DFT results

* copper indium selenide (CuInSe2) (P-4m2, tetragonal): r2SCAN+rVV10 shear modulus 22.8 GPa, Young's modulus 61.3 GPa, Poisson ratio 0.34, density 5.77 g/cm³, hydrostatic bulk modulus 65.1 GPa, universal anisotropy index 0.99 [measured: CuInSe2 (I-42d): shear modulus 21.81 GPa (polycrystal, 295 K, from pulse-echo speeds of sound), Poisson's ratio 0.35 (polycrystal, 295 K, from pulse-echo speeds of sound); CuInSe2 (chalcopyrite, I-42d): Young's modulus 68.8 GPa (ultrasound), density 5.77 g/cm³, bulk modulus 62 GPa]
* IrPdSn4 (P4/mmm), 119Sn Mössbauer spectrum: r²SCAN isomer shift against CaSnO3 or SnO2 (Sn) 1.89 mm/s, quadrupole splitting (Sn) -0.54 mm/s, field gradient Vzz (Sn) 5.74 ×10²¹ V/m², field gradient's asymmetry (Sn) 0.96
* Ca4Mg3Au (P4/mmm, tetragonal): r²SCAN volume 29.0 Å³ per atom
* Hf2Co3Zn2 (C2/m, monoclinic): r²SCAN field gradient Vzz (Hf) 9.85 ×10²¹ V/m², field gradient's asymmetry (Hf) 0.17, quadrupole coupling size (Hf) 802 MHz, highest NQR line (Hf) 171 MHz, field gradient Vzz (Zn) 1.66 ×10²¹ V/m², field gradient's asymmetry (Zn) 0.36